Computed values

With MS-PBEl, we obtain for TiNb$_{2}$Ru$_{3}$ (P4/mmm) a formation enthalpy of -0.4 eV per atom.
Calculations on wurtzite BP (biaxial ε$_{∥}$ = +0.75%, (11$\bar{2}$0) plane) with DD-r2SCANH yield a calculated minimum direct energy gap of 3.495 eV. Experiment gives BP (F-43m) a smallest direct gap of 4.25 eV (film, photo- and electroreflectance).